Calculated properties

Calculations on Hf substituting for In (next to 2 As and 2 Sb) in In3GaAs3Sb [Pm] (1 in 12) with LDA (remark: doubtful: it includes the strain energy of another functional's geometry) yield a substitution energy of 0.52 eV.

Calculations on the (010) surface of Li2O [Pnma] (4.6 Å film) with HSE06 yield an electron affinity of 1.04 eV.

With PBE0@PBE, we obtain for the Te(I) defect in BiSeI [Pnma, no. 62] (1 in 8) a calculated gap between filled and empty levels of 1.451 eV, a net spin moment of the cell of 1 μB and a largest spin moment on one atom of 0.310 μB.

With HSE06, we obtain for a (10-10) film of Sr2CaAg6 (about 7 Å thick ({11-20} on the underlying hexagonal axes)) a calculated band gap of 0.00 eV.

With HSEsol, we obtain for Ag3BrI2 (010) [Imm2, no. 44] (13.5 Å film) (remark: doubtful: it includes the strain energy of another functional's geometry) a surface energy of 0.15 J/m2.

With LDA, we obtain for the C(Se) defect in orthorhombic GeSe (1 in 16) a substitution energy of 4.09 eV.

With LDA, we obtain for the N(S) defect (site 4 of 7) in NbW3S7Te [P3m1, no. 156] (1 in 21) a density of states within about 0.4 eV of the Fermi level of 0.286 states/eV per atom.

Calculations on the (010) surface of Sr2FeTaO6 [P21/c] (8.4 Å film) with HSE06 (remark: not the ground state) yield a calculated band gap of 2.75 eV. Experiment gives Sr2FeTaO6 (alloy, Pnma) a band gap of 2.08 eV (nanostructure, diffuse reflectance).

With HSE06, we obtain for GdAgSi (10-10) [P-62m, no. 189] (12.1 Å film) (remark: doubtful: it includes the strain energy of another functional's geometry) a surface energy of 1.47 J/m2.

Calculations on ordered CdI0.25Br1.75 [Pm, no. 6] with r2SCAN+D3(BJ) yield an energy of mixing from CdBr2 and CdI2 in the R-3m structure of 4.946 meV/atom.

Calculations on GaAlSe3 (11-20) [R3c, no. 161] (12.9 Å film) with LDA (remark: doubtful: the cells may differ in a second way, such as a distortion that only some of them made, so their differences needn't come from the stated change) yield an electron affinity of 5.29 eV.

With HSE06, we obtain for the Sn(Al) defect in SrGa3Al4 [P4/mmm, no. 123] (1 in 16) a density of states within about 0.4 eV of the Fermi level of 0.234 states/eV per atom.

With BEEF-vdW, we obtain for MnCu2Ga [Fm-3m, no. 225] a net moment of 0.88 μB/atom.

Calculations on a sheet of InBiS [C2/m, no. 12] (1 layer) with r2SCAN+D3(BJ) yield a hole mass (harmonic mean over directions) of 0.168 m_e.

Calculations on Zr2CoNi [P21/m] with PBEsol yield a bulk modulus of 154 GPa.

Calculations on HfZr4Zn (110) [P4/mmm, no. 123] (4.4 Å film) with PBEsol yield a density of states within about 0.2 eV of the Fermi level of 1.257 states/eV per atom.